Calculated properties

According to r²SCAN+rVV10, orthorhombic tantalum tungsten sulfide (Ta3WS8) [Imm2] (biaxially strained by +2.4% in the (010) plane) (remark: doubtful) has a density of states within about 0.4 eV of the Fermi level of 0.489 states/eV per atom.
At the GGA-PBE level, hexagonal close-packed palladium (remark: without LO-TO splitting) shows a highest zone-center phonon of 206 cm⁻¹.
At the PBE0 level, delafossite CuScO2 [R-3m] (uniaxial strain ε = +2.4% along [0001]) shows a theoretical smallest direct gap of 4.456 eV. In the lab, unstrained CuScO2 (3-layer polytype, R-3m) shows an optical gap of 3.88 eV (powder, UV-vis absorption spectra).
According to GGA-PBE, tetragonal yttrium titanium silicide (YTiSi) [P4/nmm] has a density of 4.427 g/cm³, a mean distance to the nearest neighbour of 2.791 Å, a lattice constant a of 4.037 Å, a lattice constant c of 7.590 Å and a mean distance from the Y site to its 9 nearest neighbours of 3.141 Å. Measurements on YTiSi (P4/nmm) find a = 4.029 Å (powder X-ray diffraction).
According to r²SCAN, monoclinic AlIn7Sb7As [Pm] has a mean distance from the Sb site to its 4 nearest neighbours of 2.810 Å.
At the r²SCAN level, hexagonal tantalum aluminum carbide (Ta3AlC2) [P6_3/mmc] (uniaxial strain ε = -1% along [0001]) shows a mean transverse strain of 0.241 %.
According to TPSS, rhombohedral hafnium tantalum carbide (HfTaC2) [R-3m] has a density of states within about 0.2 eV of the Fermi level of 0.226 states/eV per atom.
According to GGA-PBE, tetragonal magnesium manganese germanide (MgMnGe) [P4/nmm] has a magnetic moment of 0.7 μB per atom.
According to GGA-PBEsol, Fe3CoNi2 [P4/mmm] (remark: doubtful: it includes the strain energy of another functional's geometry) has a formation energy of 0.0 eV per atom.
At the PET-MAD-S 1.6 (machine-learned potential) level, tetragonal calcium lead fluoride (CaPbF4) [P4/mmm] shows a volume of 15 Å³ per atom.
At the rev-vdW-DF2 level, monoclinic FePO3 [C2/m] (remark: not the ground state) shows a magnetic moment of 0.0 μB per atom.
At the GGA-PBE level, cubic nickel germanide [F-43m] shows a volume of 19 Å³ per atom. Measurements on NiGe (Pnma) find a volume of 13.40 Å³/atom (diffraction).
At the GGA-PBE level, FeNiO2 [P4/mmm] shows a magnetic moment of 1.5 μB per atom.
According to LDA, orthorhombic hafnium nickel silicide (Hf3Ni2Si3) [Cmcm] (biaxially strained by +0.5% in the (001) plane) has a lattice constant a of 3.802 Å, a lattice constant b of 9.722 Å, a lattice constant c of 12.69 Å, a density of 10.44 g/cm³, a mean distance to the nearest neighbour of 2.421 Å and a shortest distance from Si to its first shell of neighbours of 2.250 Å. As measured, Hf3Ni2Si3 (Cmcm) has a = 3.831, b = 9.862, c = 13.003 Å (diffraction, on the paper's own axes). As measured, unstrained Hf3Ni2Si3 (orthorhombic, Cmcm) has a density of 9.97 g/cm³ (X-ray density, X-ray diffraction).
According to GGA-PBE, hexagonal Mn2SbBi [P-6m2] has a formation energy of 0.1 eV per atom.
At the SevenNet-0 (machine-learned potential) level, rhombohedral Ni4GeSi3 [R3] shows a shear modulus (Hill average) of 24.00 GPa, a Young's modulus (Hill average) of 68.83 GPa, an elastic constant C11 of 216.6 GPa, an elastic constant C12 of 156.5 GPa, an elastic constant C13 of 153.1 GPa and an elastic constant C33 of 199.4 GPa.
At the PET-OMAD-S (machine-learned potential) level, tetragonal potassium hexabromostannate shows a volume of 32 Å³ per atom.
According to r²SCAN+rVV10, 1T-SnSe2 [P-3m1] has a lowest optical phonon at the zone centre (negative if imaginary) of 122.2 cm⁻¹.
At the PBE0 level, Li7Mn4CoO12 [C2] (-1% biaxial strain in the (001) plane) (remark: not the ground state) shows a magnetic moment of 0.6 μB per atom.
At the GGA-PBEsol level, cubic beryllium telluride [F-43m] shows a volume of 22 Å³ per atom.
At the GGA-PBEsol level, orthorhombic intermetallic ZnSn [Pbca] shows a volume of 23 Å³ per atom.
According to PBE+U, orthorhombic gadolinium manganese oxide (Gd2Mn2O5) [Pbam] has a magnetic moment of 0.0 μB per atom.
At the r²SCAN level, YSc2In2N5 [Imm2] shows a lowest optical phonon at the zone centre (negative if imaginary) of 102.8 cm⁻¹, a mean electronic relative permittivity of 8.354 and a long-wavelength refractive index (mean over directions) of 2.890.
At the LDA level, trigonal gallium aluminum phosphide (Ga2AlP3) [P3m1] (biaxially strained by +1% in the (11-20) plane) shows a theoretical band gap of 1.5 eV.
At the PBE0@PBE level, monoclinic Zn3Cd3S5Se [Cm] (biaxially strained by +0.5% in the (001) plane) shows a theoretical smallest direct gap of 3.064 eV.
At the PET-OMat-S (machine-learned potential) level, orthorhombic MoHf2CN2 [Imm2] shows a formation energy of -1.1 eV per atom.
At the MACE-MPA-0 (machine-learned potential) level, InLuO3 [P3m1] shows an elastic constant C44 of 70.40 GPa, a Poisson's ratio (Hill average) of 0.412, a longitudinal speed of sound in a polycrystal of 4.710 km/s, a transverse speed of sound in a polycrystal of 1.825 km/s and an elastic Debye temperature of 263.5 K.
At the rSCAN level, rhombohedral magnesium silicon nitride [R3m] (ε_biax = +3% in the (0001) plane, all other strains zero) shows an energy relative to the unstrained cell of 24.65 meV/atom and a mean in-plane stress, positive in tension of 11.60 GPa.
According to LDA, orthorhombic intermetallic LiScZr2 [Pmm2] (at a pressure of 6 GPa) has a density of states within about 0.2 eV of the Fermi level of 1.127 states/eV per atom and a mean Fermi velocity of 2.540 10⁵ m/s.
According to LDA, tetragonal sodium manganese arsenide (NaMnAs) [P4/nmm] (ε_biax = +2.4% in the (110) plane, all other strains zero) (remark: doubtful: the gap is so narrow that the bands may be inverted) has a hole mass (harmonic mean over directions) of 0.361 m_e.
At the WC level, tetragonal intermetallic ReCuZnAl [P4mm] (at a pressure of 8 GPa) shows a density of states within about 0.2 eV of the Fermi level of 0.725 states/eV per atom and a mean Fermi velocity of 4.310 10⁵ m/s.
According to HSE06@PBE, tetragonal cesium palladium iodide (Cs2PdI6) [I4/mmm] has a theoretical smallest direct gap of 1.493 eV.